DFT results

Experiment gives Zr2CS (P63/mmc) at ambient pressure a volume of 15.12 Å³/atom (diffraction). We ran MACE-MPA-0 (machine-learned potential) on Zr₂CS MAX phase [P6₃/mmc] (under an applied pressure of 5 GPa) and found that its volume is 15.1 Å³ per atom. When Sr₂AgO₆I [Fm3̄m] (lattice parameters set to Ba₂AgO₆I values) is calculated with PBEsol, the mean distance to the nearest neighbour is 2.169 Å and the mean distance from the Sr site to its 12 nearest neighbours is 2.982 Å. When ReMo3S8 [Imm2] is calculated with r2SCAN+rVV10 (remark: doubtful: it includes the strain energy of another functional's geometry), the energy of formation is -0.89 eV per atom. When a nanosheet of MoS₂ (-2.4% in-plane biaxial strain) is calculated with REBO (force field), the energy relative to the unstrained cell is 21.59 meV/atom and the mean in-plane stress, positive in tension is -5.222 N/m. We ran SevenNet-l3i5 (machine-learned potential) on Ni₈GeSi₇ [Pm] and found that its energy of formation is -0.49 eV per atom. When LaBC [I4mm] is calculated with PET-OMat-S (machine-learned potential), the volume is 18.7 Å³ per atom. We ran PBE on Ruddlesden–Popper Sr₄V₃O₁₀ (+0.5% isotropic strain within the (001) plane) and found that its lattice constant a is 3.870 Å, its lattice constant c is 28.09 Å, its density is 5.237 g/cm³, its mean distance to the nearest neighbour is 2.101 Å, its shortest distance from O to its first shell of neighbours is 1.935 Å and its longest distance from O to its first shell of neighbours is 1.970 Å. We ran PET-OMat-S (machine-learned potential) on Nb₅C₆ [P6₃/mcm] and found that its shear modulus (Hill average) is 124.0 GPa, its Young's modulus (Hill average) is 316.3 GPa, its elastic constant C11 is 414.8 GPa, its elastic constant C12 is 121.2 GPa, its elastic constant C13 is 168.9 GPa and its elastic constant C33 is 369.2 GPa. We ran SevenNet-0 (machine-learned potential) on rutile TaO2 [P42/mnm] and found that its lowest optical phonon at the zone centre (negative if imaginary) is 56.79 cm⁻¹. We ran CHGNet 0.3.0 (machine-learned potential) on HfTiGe₂Si₂ [F222] (+1.6% isotropic strain within the (010) plane) and found that its volume is 16.7 Å³ per atom. We ran PBEsol on SrCaTa₂O₆ [Imm2] and found that its energy of formation is -2.91 eV per atom. We ran LAK on LaYAl₂O₆ [P4/mmm] and found that its computed smallest direct gap is 4.185 eV. When RbLiTa₂O₆ [Pmm2] is calculated with PBE, the energy of formation is -2.68 eV per atom. We ran PBE on hexagonal La₂O₃ (-0.5% isotropic strain within the (0001) plane) and found that its strain normal to the (0001) plane is 0.603 %. When SnGe₃Si₈ [P3m1] (uniaxial strain ε = -1% along [0001]) is calculated with SevenNet-l3i5 (machine-learned potential), the volume is 22.2 Å³ per atom. We ran PBE on Co₃Ni₅Si₈ [Pm] (uniaxially strained by +2% along [001], zero transverse strain) and found that its density of states within about 0.4 eV of the Fermi level is 0.348 states/eV per atom, its energy relative to the unstrained cell is 3.850 meV/atom and its uniaxial stress, positive in tension is 5.178 GPa.